Calculated properties

Crystal & Space group & Case & Method & Remark & VBM depth below vacuum [eV] & measured \\
\hline
ordered Rb$_2$S$_{0.5}$Se$_{0.5}$(101) surface & P4/mmm & thickness t = 4.5 Å & DFT-PBEsol & - & 2.98 & - \\
rubidium zirconium bromide Rb$_2$ZrBr$_6$ & Fm$\bar{3}$m & (111) facet, thickness t = 6.1 Å & DFT-PBEsol & - & 6.40 & - \\
magnesium copper phosphide MgCuP & P6$_3$mc & (11$\bar{2}$0) facet, thickness t = 3.9 Å & DFT (LDA) & - & 4.53 & - \\
Ra$_2$GeO$_4$(001) surface & I4/mmm & thickness t = 20.0 Å & r2SCAN+D3(BJ) & - & 2.81 & - \\
ordered MgGe$_{0.5}$Si$_{0.5}$O$_3$(010) surface & P2$_1$/c & thickness t = 10.1 Å & DFT (r2SCAN) & - & 6.59 & - \\
ordered Ga$_{0.5}$Al$_{0.5}$Cl$_2$(001) surface & P2$_1$/c & thickness t = 14.1 Å & DFT (LDA) & - & 7.32 & - \\
SrSiV$_2$O$_8$(10$\bar{1}$0) surface & P$\bar{3}$ & thickness t = 13.8 Å & rVV10 & - & 8.35 & - \\
ordered InSe$_{0.5}$S$_{0.5}$(110) surface & Pmn2$_1$ & thickness t = 3.8 Å & vdW-DF3-opt1 & - & 5.81 & - \\
Cs$_2$RhF$_4$Cl$_2$(100) surface & I4/mmm & thickness t = 10.4 Å & HSE03 & - & 7.34 & - \\
Te$_2$Se & P6$_3$mc & freestanding sheet, 1-layer-thick film & r2SCAN+D4 & doubtful & 5.85 & - \\
potassium magnesium tin telluride K$_2$MgSnTe$_4$ & I$\bar{4}$2m & (100) facet, thickness t = 12.8 Å & SOGGA & - & 5.35 & - \\
lead tin telluride PbSn$_2$Te$_3$ & Immm & (010) facet, thickness t = 15.9 Å & SCAN & - & 4.29 & - \\
CuSnSbSe3 & P21/m & (010) surface, 8.0 Å film & SCAN+rVV10 & - & 5.04 & - \\
Zr$_2$TiS$_3$Se$_3$ & Cm & freestanding sheet, 1-layer-thick film & HSEsol & - & 6.20 & - \\
zirconium sulfide ZrS$_2$ & Fd$\bar{3}$m & (001) facet, thickness t = 5.1 Å & HISS & - & 6.93 & ZrS2 (P-3m1): ionisation energy = 6.9 eV (single crystal, (001) face, photoemission threshold) \\
half-Heusler LiMgN(110) surface & - & thickness t = 8.8 Å & TASK & - & 3.88 & - \\